First-principles data

- orthorhombic W$_{3}$Nb (space group Cmmm, orthorhombic): MACE-MPA-0 (machine-learned potential) average volume per atom 16.5 Å³/atom
- orthorhombic BaFe$_{2}$S$_{3}$ (space group Cmcm, orthorhombic): DFT-PBE average volume per atom 20.1 Å³/atom [expt.: volume = 21.70 Å³/atom (diffraction)]
- CsRbSc2Se4 (space group C2/m): DFT-PBE average volume per atom 29.0 Å³/atom
- TaSiC2 (space group P3m1), -0.5% biaxial strain in the (0001) plane: PET-OMat-S (machine-learned potential) average volume per atom 12.3 Å³/atom
- Cu2AlGaO4 (space group P-3m1), at 3 GPa: DFT-PBEsol average volume per atom 10.3 Å³/atom
- monoclinic MgSc$_{2}$GeO$_{6}$ (space group P2$_{1}$/c, monoclinic): rigid-ion Morse (force field) average volume per atom 10.4 Å³/atom
- HfZr3Ti2N6 (space group Amm2), -1.5% biaxial strain in the (001) plane: DFT-PBE average volume per atom 11.1 Å³/atom
- MoCu5 (space group R-3c), +3% biaxial strain in the (0001) plane: DFT-PBEsol average volume per atom 12.5 Å³/atom